Calculated properties

Calculations on Al5CrCu2Mn4Si6 (P4mm) with r²SCAN yield a V/N of 11.9 Å³ per atom.

Calculations on O3SrTi (R3c) with r²SCAN yield a V/N of 12.0 Å³ per atom. Measurements on O3SrTi (Pm-3m) find a volume of 11.91 Å³/atom (diffraction).

With r2SCAN+rVV10, we obtain for AuGe2Hf4Ir9Sb8Zr6 (Cm) a V/N of 20.6 Å³ per atom.

Calculations on AgAuIn2S4 (I-42m) with r2SCAN+rVV10 yield a V/N of 24.0 Å³ per atom.